crystal & symmetry & case & method & remark & result & expt. \\
\hline
Se & Pmma & under biaxial strain of -1.5% in the (001) plane & DFT-LDA & - & density of states within about 0.2 eV of the Fermi level 0.426 states/eV per atom; mean Fermi velocity 10.26 10⁵ m/s & - \\
Ge$_{2}$Ru$_{6}$Si & P$\bar{6}$ & (0001)-plane biaxial strain: +1%, cell clamped out of plane & DFT (PBEsol) & - & computed band gap 0.00 eV & - \\
ordered GaSe$_{0.5}$S$_{0.5}$ & P6$_{3}$mc & under biaxial strain of -0.75% in the (0001) plane & r2SCAN meta-GGA & - & mean electron effective mass 0.46 electron masses & - \\
FeSe & Cmme & - & rev-vdW-DF2 & - & density of states within about 0.4 eV of the Fermi level 0.660 states/eV per atom; largest spin moment on one atom 1.365 μB & - \\
O$_{3}$ScY & R$\bar{3}$ & - & r2SCAN meta-GGA & - & volume 13.0 Å³ per atom & - \\
C$_{5}$Si$_{4}$Ta & R3m & - & DFT-LDA & - & density of states within about 0.2 eV of the Fermi level 0.285 states/eV per atom & - \\
ordered Sn$_{0.5}$Ge$_{1.5}$SiN$_{4}$ & Pm & under uniaxial strain of +1.5% in the [100] direction, other dimensions fixed & DFT (PBE) & - & mean distance to the nearest neighbour 1.818 Å; shortest distance from N to its first shell of neighbours 1.758 Å & - \\
La2ScAlO6 & I4/m & at 4 GPa & DFT (PBEsol) & - & mean electron effective mass 0.66 electron masses & - \\
Co$_{4}$NiSi$_{10}$ & C2/m & uniaxially strained by -1.6% along [001] & DFT (PBE) & - & lattice constant a 12.62 Å; lattice constant b 3.819 Å; lattice constant c 9.261 Å; density 4.962 g/cm³; mean distance to the nearest neighbour 2.308 Å; shortest distance from Si to its first shell of neighbours 2.292 Å & - \\
CuLaOSe & P4/nmm & under biaxial strain of +1% in the (001) plane & DFT (PBEsol) & - & strain normal to the (001) plane -1.195 % & - \\
SrSc2PbO6 & P4/mmm & at 2 GPa & LDA (VWN) & - & density of states within about 0.2 eV of the Fermi level 0.970 states/eV per atom & - \\
SnSi5 & P3m1 & - & PET-OMat-S (machine-learned potential) & - & volume 22.7 Å³ per atom & - \\
As$_{2}$Ge$_{2}$Te$_{5}$ & P$\bar{3}$m1 & under biaxial strain of +2.4% in the (0001) plane & GLLB-SC & - & computed band gap 0.40 eV & - \\
Bi$_{3}$Ge$_{4}$ScTe$_{10}$ & Pm & - & PET-MAD-S 1.6 (machine-learned potential) & - & formation energy -0.28 eV per atom & - \\
Sn2SSe2Te & P3m1 & at 4 GPa & DFT-LDA & - & volume 23.2 Å³ per atom & - \\
ordered MnS$_{0.5}$Se$_{0.5}$ & C2/m & uniaxially strained by +0.8% along [001] & DFT (PBEsol) & - & largest spin moment on one atom 4.050 μB; energy relative to the unstrained cell 0.311 meV/atom; uniaxial stress, positive in tension 0.801 GPa & - \\
NiO & R-3m & +1.5% uniaxial strain along [11-20] & DFT-LDA & - & largest spin moment on one atom 1.182 μB & unstrained NiO (rhombohedral, R-3m): ordered moment = 2 μB (for Ni, neutron diffraction) \\
ordered W$_{0.5}$Mo$_{0.5}$Se$_{2}$ & Pmma & under biaxial strain of +2% in the (100) plane & HSE06@PBE & - & computed smallest direct gap 1.589 eV & unstrained W0.5Mo0.5Se2 (alloy, P63/mmc): smallest direct gap = 1.56 eV (optical absorption at room temperature) \\
ordered Sc$_{0.5}$In$_{0.5}$N & P4/mmm & - & DFT (PBEsol) & - & bulk modulus 194 GPa & - \\
ordered In$_{0.5}$Ga$_{0.5}$N & R3m & uniaxially strained by -1% along [0001] & DFT (PBEsol) & - & mean transverse strain 0.249 % & - \\
FeCoPt2 & Fm-3m & - & DFT (PBE) & not the ground state & volume 14.0 Å³ per atom & - \\
Sr2PdO3 & Immm & +1.2% biaxial strain in the (001) plane & DFT (PBE) & - & lowest optical phonon at the zone centre (negative if imaginary) -118.0 cm⁻¹ & - \\
MoP & P$\bar{6}$m2 & - & optB88-vdW & - & bulk modulus 209 GPa & bulk modulus = 213 GPa (WC-type hexagonal, powder, 300 K, high-pressure synchrotron XRD) \\
SnWO5 & Cc & - & PET-OMat-S (machine-learned potential) & - & bulk modulus 83 GPa & - \\
Rb2CsScF6 & I4/m & +2.4% biaxial strain in the (110) plane & PET-MAD-S 1.6+D3(BJ) (machine-learned potential) & - & volume 20.5 Å³ per atom & - \\
Mg2SiO4 & Fd-3m & - & PBE0 & - & computed band gap 7.41 eV & Mg2SiO4 (forsterite, Pnma): band gap = 7.8 eV \\
Mg3Cd & Pm-3m & +1.6% uniaxial strain along [001] & DFT (PBEsol) & - & density 3.589 g/cm³; mean distance to the nearest neighbour 3.096 Å; shortest distance from Mg to its first shell of neighbours 3.096 Å; longest distance from Mg to its first shell of neighbours 3.130 Å; mean transverse strain -0.574 % & - \\
ordered Li$_{2}$MgSi$_{0.5}$Sn$_{0.5}$ & Cmm2 & uniaxially strained by +2% along [001] & MACE-MPA-0 (machine-learned potential) & - & energy relative to the unstrained cell 0.522 meV/atom; uniaxial stress, positive in tension 0.438 GPa & - \\
Ge$_{2}$Pd$_{4}$Si$_{3}$ & Amm2 & - & DFT (PBE) & - & formation energy -0.21 eV per atom & - \\
Sn4Si3C & P3m1 & - & PET-MAD-S 1.6 (machine-learned potential) & - & lowest optical phonon at the zone centre (negative if imaginary) 35.30 cm⁻¹ & - \\
ordered CdSe$_{0.5}$Te$_{0.5}$ & P$\bar{3}$m1 & - & r2SCAN meta-GGA & - & density of states within about 0.4 eV of the Fermi level 0.191 states/eV per atom & - \\
Ge$_{2}$PbSn & Pmm2 & - & DFT-LDA & doubtful: the k-mesh, or the interpolation on it, may be too coarse & density of states within about 0.2 eV of the Fermi level 0.459 states/eV per atom & - \\